When HfN (Fm-3m) is measured, the C44 is 150 GPa (rock salt), the Poisson's ratio is 0.25 (cubic) and the Debye temperature is 291 K (NaCl type, 298 K, diffraction, X-ray Debye-Waller factors). When rock-salt hafnium(III) nitride is calculated with r2SCAN, the C44 is 127.0 GPa, the Hill-averaged Poisson ratio is 0.259, the longitudinal sound velocity v_l (polycrystalline) is 6.090 km/s, the transverse sound velocity v_t of the polycrystalline aggregate is 3.475 km/s and the θ_D^el is 509.8 K.
We ran r2SCAN on CsBe3CoF9 (No. 188) and found that its total magnetic moment per atom is 0.21 μB per atom.
When HfNb3N4 (Pmm2) is calculated with PBE, the atomic volume is 10.9 A^3/atom.
When CuBiTe2 (No. 166) (1.5 GPa) is calculated with PET-OMAD-S (machine-learned potential), the atomic volume is 25.0 A^3/atom.
We ran GFN1-xTB (tight binding) on In3PAs2 (No. 119) and found that its atomic volume is 27.5 A^3/atom.
As measured, unstrained CuP2BiSe6 (P-31c) has a band gap of 1.2 eV (powder, 295 K, diffuse reflectance). We ran HSE06 on CuP2BiSe6 (No. 163) (+1.5% uniaxial strain parallel to [11-20]) and found that its calculated minimum direct band gap is 1.532 eV.
We ran PBEsol on strontium magnesium tungstate (Sr2MgWO6) (No. 124) and found that its formation energy is -2.77 eV/atom.
When TiGeO4 (No. 14) (-1.5% uniaxial strain parallel to [100]) is calculated with PBEsol, the unit-cell edge length a is 5.304 Å, the unit-cell parameter b is 4.536 Å, the cell parameter along the c axis is 5.332 Å, the volumetric mass density is 5.179 g cm⁻³, the average nearest-neighbor distance is 1.896 Å and the minimum first-shell coordination distance d_min of O is 1.875 Å.